Computed values

[GGA-PBEsol] HfNi5 (Cmmm): cell volume per atom = 11.8 Å³ per atom
[r²SCAN] AuCu3Zn4 (P4/mmm): cell volume per atom = 13.3 Å³ per atom
[GGA-PBEsol] KZnHgAlS4 (C2): cell volume per atom = 23.2 Å³ per atom
[GGA-PBEsol] AlCo2Ni (P4/mmm): cell volume per atom = 11.0 Å³ per atom
[HISS] KLiNb2O6 (R3): cell volume per atom = 12.4 Å³ per atom
[PET-OMAD-S (machine-learned potential)] K2Tl2SeS3 (Fmm2): cell volume per atom = 26.3 Å³ per atom
[SevenNet-l3i5 (machine-learned potential)] PdIn2F6 (Fm-3m): cell volume per atom = 15.7 Å³ per atom
[PET-MAD-S 1.6 (machine-learned potential)] AgCu2Al (Ama2): cell volume per atom = 13.6 Å³ per atom
[HISS] LuSbSe (I4/mmm): cell volume per atom = 24.3 Å³ per atom
[HSE] KTaO3 (Cmmm): cell volume per atom = 13.4 Å³ per atom [experiment: KTaO3 (Pm-3m): volume = 12.69 Å³/atom (298 K, diffraction)]
[rMS-RPBEl] L10 MnPt: cell volume per atom = 14.5 Å³ per atom [experiment: volume = 13.79 Å³/atom (diffraction)]
[r2SCAN+rVV10] Ca2HfVN4 (P2/m) (remark: doubtful: a missing or small moment may come from starting with too little spin, or none): cell volume per atom = 11.8 Å³ per atom
[HSE] Zr4ZnC2Sb (P-6m2): cell volume per atom = 17.4 Å³ per atom
[r2SCAN+SOC] PtAuAg2 (P4mm): cell volume per atom = 16.6 Å³ per atom
[PET-OMAD-S (machine-learned potential)] HgZnSn2As4 (I-4): cell volume per atom = 26.5 Å³ per atom
[MACE-MPA-0 (machine-learned potential)] CdSnSb2 (I-42d): cell volume per atom = 35.9 Å³ per atom
[OFR2] Ti2V (Cmcm): cell volume per atom = 15.6 Å³ per atom
[MACE-MPA-0 (machine-learned potential)] KHBrI (P1): cell volume per atom = 41.4 Å³ per atom
[WC] Rb2PbCd2Se4 (C2/m), +3% strain applied along the [010] axis: cell volume per atom = 30.3 Å³ per atom
[GGA-PBEsol] InGaSe2 (Cc): cell volume per atom = 25.9 Å³ per atom
[WC] CdSc2Ag (P4/mmm): cell volume per atom = 20.0 Å³ per atom
[optPBE-vdW] Cs2Cu2Cl2IBr (Amm2), +3% uniaxial strain along [001]: cell volume per atom = 33.1 Å³ per atom
[r²SCAN] NbMoSi4C6 (P3m1): cell volume per atom = 11.4 Å³ per atom
[GGA-PBEsol] RuSi (Pnma): cell volume per atom = 13.3 Å³ per atom
[mBEEF] Pt3Ga (R-3m): cell volume per atom = 14.3 Å³ per atom [experiment: Pt3Ga (P4/mbm): volume = 14.76 Å³/atom (diffraction)]
[rev-vdW-DF2] Ti2RhAl5 (Cmmm): cell volume per atom = 15.2 Å³ per atom
[HSE] La2LiCuSi2 (P-6m2): cell volume per atom = 22.2 Å³ per atom
[rSCAN] rock-salt SrPo: cell volume per atom = 40.4 Å³ per atom [experiment: volume = 39.23 Å³/atom (diffraction)]
[MS-B86bl] TiNbCr4 (F-43m): cell volume per atom = 13.4 Å³ per atom
[MACE-MPA-0 (machine-learned potential)] Cr2GaC (R3m): cell volume per atom = 11.2 Å³ per atom
[r²SCAN] TaCuAl4 (P4/mmm): cell volume per atom = 17.8 Å³ per atom
[WC] Na2LiGaI4 (I4/mmm): cell volume per atom = 31.4 Å³ per atom